DFT results

BiCuSeO [P4/nmm, #129] ((110) in-plane biaxial strain of -1%) was studied in hybrid DFT (HSE06), where its calculated energy gap equals 1.24 eV. Experimentally, unstrained BiCuSeO (P4/nmm) has a band gap of 0.82 eV (powder, infrared diffuse reflectance).
PbNbO$_{3}$ [Pm$\bar{3}$m, #221] was studied in PW91, where its calculated energy gap equals 0.00 eV.
cubic HfO2 [Fm-3m] was studied in GW (G0W0 from LDA), where its calculated energy gap equals 5.53 eV. When HfO2 (phase not stated) is measured, the band gap is 5.8 eV (approximate value).
CuPt-ordered Ga2PAs [R3m] was studied in B3LYP, where its calculated energy gap equals 2.24 eV. Experiment gives Ga2PAs (alloy, F-43m) a band gap of 2.0 eV (300 K).
Al$_{3}$P$_{2}$As [P3m1, #156] (-3.6% uniaxial deformation along [0001]) was studied in DFT (PBE), where its calculated energy gap equals 1.25 eV.
Within PBE+D3, fluorite-type silica is found to have a calculated energy gap of 1.70 eV. Measurements on SiO2 (phase not stated) find a band gap of 9.0 eV (indirect).
Within DFT (PBE), GaAl3P3As [Cm] (+1% biaxial strain in the (001) plane) is found to have a calculated energy gap of 1.45 eV.
Al6Sb5As [Pm] (-3% uniaxial strain along [100]) was studied in DFT (r2SCAN), where its calculated energy gap equals 0.83 eV.